## Ti10CSb6 (P-31m)
r²SCAN results
zz component of the C electric-field-gradient tensor in its principal axis system: -0.21 ×10²¹ V/m²
C quadrupolar asymmetry parameter η_Q: 0.00
zz component of the Sb electric-field-gradient tensor in its principal axis system: -15.8 ×10²¹ V/m²
Sb quadrupolar asymmetry parameter η_Q: 0.81
Sb quadrupolar coupling magnitude: 208 MHz
max. NQR freq. (Sb): 56.8 MHz

## defect chalcopyrite cadmium aluminum sulfide (I-4, No. 82)
r²SCAN results
slope of E_g versus pressure: 109 meV/GPa
calculated slope of E_g versus the natural logarithm of volume: -4.79 eV
calculated volume deformation potential of the minimum direct band gap: -4.35 eV
modulus of hydrostatic compression: 43.9 GPa
experimental value: bulk modulus = 41.2 GPa (powder, 300 K, synchrotron X-ray diffraction in a diamond anvil cell)